First-principles data

PBE0 run on Al5Sb4Bi [R3m] finished: theoretical lowest direct band-gap energy E_dir = 1.937 eV
DFT-PBE run on orthorhombic ZrTiGe2Si2 [F222, No. 22], under biaxial strain of +0.75% in the (001) plane finished: distance from Si to its farthest first-shell neighbor = 2.970 Å, out-of-plane strain ε⊥ for the (001) orientation = -0.219 %
DFT (r2SCAN) run on Pb2SSe, two-dimensional structure finished: theoretical band gap Eg = 1.69 eV
DFT-PBEsol run on CoNiGeSi [Pmc21], -0.75% uniaxial strain along [010] finished: electronic DOS in a window of about ±0.2 eV centered on the Fermi energy = 0.328 states/eV per atom, energy difference ΔE with respect to the unstrained lattice = 0.354 meV/atom, tension-positive uniaxial stress = -1.160 GPa
DFT (r2SCAN) run on orthorhombic InS [Pnnm, No. 58], starting from orthorhombic Pnnm finished: volume = 24.9 Å^3/atom [experimental value: volume 23.29 Å³/atom (diffraction)]
PBE+D3(BJ) run on orthorhombic LiBiI4 [Imma, No. 74], under biaxial strain of +1% in the (001) plane finished: me* = 0.39 mₑ
DFT-PBE run on Si2CGe [R3m], +1.5% uniaxial strain along [11-20] finished: average transverse strain = -0.266 %
MACE-MPA-0 (machine-learned potential) run on TaWS4, two-dimensional structure finished: softest optical mode frequency at q = 0 (negative if unstable) = 78.38 cm^-1
GW (G0W0@PBE) run on tetragonal Hf3ZrO8 [P-4m2, No. 115] finished: theoretical band gap Eg = 6.01 eV
PET-OMat-S (machine-learned potential) run on tetragonal HgMgSeTe [P4/mmm, No. 123] finished: Hill shear modulus = 23.88 GPa, E_VRH = 61.97 GPa, C11 = 90.90 GPa, C12 = 41.66 GPa, C13 = 31.35 GPa, C33 = 73.58 GPa
r2SCAN+rVV10 run on trigonal WReSSe3 [P3m1, No. 156] finished: magnetic moment per atom = 0.15 μ_B/atom
MACE-MPA-0 (machine-learned potential) run on monoclinic Ga7AlN6Sb2 [Pm, No. 6] finished: volume = 15.6 Å^3/atom
DFT-PBEsol run on Ge3Si3N8 [R3], -2.4% biaxial strain in the (10-10) plane, other dimensions held finished: mean distance to the closest neighbouring atom = 1.742 Å, shortest Si–neighbor distance in the first coordination shell = 1.709 Å, distance from Si to its farthest first-shell neighbor = 1.768 Å
DFT-PBE run on In2GaAlSb4 [Cm], +4.5% biaxial strain in the (001) plane finished: volume = 35.0 Å^3/atom
EAM (force field) run on cubic CuAu3 [Pm-3m, No. 221] finished: volume = 15.7 Å^3/atom [experimental value: volume 15.76 Å³/atom (diffraction)]
DFT-PBEsol run on gamma-Ba4Ta2O9 [P6_3/m, No. 176], under biaxial strain of -1.2% in the (0001) plane finished: energy difference ΔE with respect to the unstrained lattice = 2.375 meV/atom, mean in-plane stress (negative in compression) = -1.841 GPa
DFT-PBEsol run on monoclinic InLiMoO4 [Cm, No. 8] finished: directional harmonic mean hole mass ⟨1/mh*⟩⁻¹ = 1.108 mₑ
DFT-PBEsol run on rhombohedral Ni4Sb3S5 [R3, No. 146] finished: volume = 16.2 Å^3/atom
PBE+U run on monoclinic LiCa2V3O9 [C2, No. 5] finished: magnetic moment per atom = 0.13 μ_B/atom
PBE+D3(BJ) run on monoclinic WReTe4 [P2_1/m, No. 11], at p = 6 GPa finished: lattice parameter a = 6.183 Å, b lattice parameter = 3.389 Å, c-axis length = 12.88 Å, calculated density = 10.90 g cm⁻³, mean distance to the closest neighbouring atom = 2.686 Å, average of the 3 shortest interatomic distances from the Te site = 2.711 Å
DFT-PBE run on monoclinic NbAsO5 [Cc, No. 9] finished: calculated density = 4.660 g cm⁻³, mean distance to the closest neighbouring atom = 1.813 Å, lattice parameter a = 12.64 Å, b lattice parameter = 5.364 Å, c-axis length = 5.443 Å, cell angle beta (conventional cell) = 106.8 °
HSE06@PBE run on rhombohedral NaLiTaNbO6 [R3, No. 146] finished: theoretical band gap Eg = 5.09 eV
DFT-PBE run on rhombohedral MgZnO2 [R-3m, No. 166], uniaxially strained by -1.2% along [0001] finished: static εr = 17.5
PET-OMAD-S (machine-learned potential) run on MnP-type NiSi, under biaxial strain of -2% in the (001) plane finished: energy difference ΔE with respect to the unstrained lattice = 8.497 meV/atom, mean in-plane stress (negative in compression) = -5.807 GPa